Calculated properties

When Fe4RuSi5 [#123] is calculated with r2SCAN, the volume is 10.6 Å³ per atom. When BaLa4Cu5O15 [#83] is calculated with r2SCAN, the volume is 11.5 Å³ per atom. We ran r2SCAN+rVV10 on Tl2Sb4O9 [P3] and found that its volume is 18.2 Å³ per atom. When Sc5CO4 [#87] is calculated with r2SCAN, the volume is 11.3 Å³ per atom. When CaY2Cu3Si3 [#156] is calculated with r2SCAN, the volume is 19.1 Å³ per atom. When Cs2IBr [Pmma] is calculated with r2SCAN+rVV10, the volume is 42.8 Å³ per atom. When cadmium thiogallate (CdGa2S4) is calculated with PBEsol, the volume is 22.2 Å³ per atom. When CdGa2S4 (I-4) is measured, the volume is 22.37 Å³/atom (diffraction). When Ca2Mg2CuP3 [#194] is calculated with r2SCAN+rVV10, the volume is 20.0 Å³ per atom. When TbNi4In [#216] is calculated with r2SCAN, the volume is 14.2 Å³ per atom. We ran r2SCAN+rVV10 on Ba2Sr2Nb3O10 [#139] and found that its volume is 14.0 Å³ per atom. When La2GeI2 [#156] is calculated with r2SCAN+rVV10, the volume is 37.4 Å³ per atom. In experiments on La2GeI2 (P-3m1), the volume is 37.29 Å³/atom (diffraction). We ran r2SCAN on NaYIn2Br6 [#14] and found that its volume is 33.1 Å³ per atom.